Calculated properties

Within TASK, Cd$_4$SSe$_2$Te [Cm] is found to have a directionally averaged hole effective mass (harmonic mean) of 0.363 m_0. V$_6$SnGe [Pm$\bar{3}$] (+1.5% isotropic strain within the (001) plane) was studied in SevenNet-0 (machine-learned potential), where its strain-induced change in total energy equals 3.498 meV per atom and its average in-plane stress (tensile positive) equals 2.609 GPa. NbW$_2$MoS$_8$ [P3m1] (-1% isotropic strain within the (0001) plane) was studied in rev-vdW-DF2, where its cell volume per atom equals 17.9 Å³/atom. ZrSn$_2$N$_4$ [Pm] was studied in r²SCAN+D3(BJ)-ATM, where its computed electronic band gap equals 1.01 eV. A sheet of MnTiCl6 (+2.4% biaxial strain in its plane) was studied in PBE+D2, where its largest local spin magnetic moment μ$_{spin}$ equals 4.241 μ_B. W$_3$Ag [P2/m] was studied in EAM (force field), where its bulk elastic modulus equals 249 GPa. Within vdW-DF-cx, In$_4$TeSe$_2$S [Cm] is found to have a computed electronic band gap of 0.38 eV. In$_4$GaBN$_6$ [Cm] was studied in PBEsol, where its electron effective mass m* equals 0.09 m_0. hexagonal Ni$_2$In [P6$_3$/mmc] was studied in revTPSS (remark: doubtful), where its near-Fermi-level density of states (DOS, window half-width ≈ 0.2 eV) equals 0.666 states/eV per atom. IrNi$_2$Cu [Pmmm] was studied in PBEsol, where its computed electronic band gap equals 0.00 eV. Within SCAN, rhombohedral elemental antimony [R$\bar{3}$m] (-2% isotropic strain within the (0001) plane) is found to have a computed electronic band gap of 0.00 eV. Experimentally, unstrained Sb (amorphous) has a band gap of 0.1 eV. MgGa$_2$GeN$_4$ [I$\bar{4}$] (-1.5% isotropic strain within the (110) plane) was studied in PBE0@PBE, where its computed electronic band gap equals 3.98 eV. Within PET-OMAD-S (machine-learned potential), Mg2ZrTiS6 [R3] is found to have a cell volume per atom of 19.7 Å³/atom. Within GW (G0W0 from PBE), vacancy-ordered double perovskite cesium titanium(IV) chloride (at 6 GPa) is found to have a computed electronic band gap of 4.49 eV. In the lab, Cs2TiCl6 (Fm-3m) shows an optical gap of 2.54 eV (film, optical absorption onset). Within HSEsol, a sheet of GeSb$_2$Se$_2$Te$_2$ (remark: doubtful) is found to have an E$_{vac}$ − E$_{VBM}$ of 4.64 eV. MnFeCo$_2$Ni$_4$ [P$\bar{4}$m2] (at the lattice parameters of MnFeNi$_4$Pt$_2$) was studied in r²SCAN, where its computed electronic band gap equals 0.00 eV.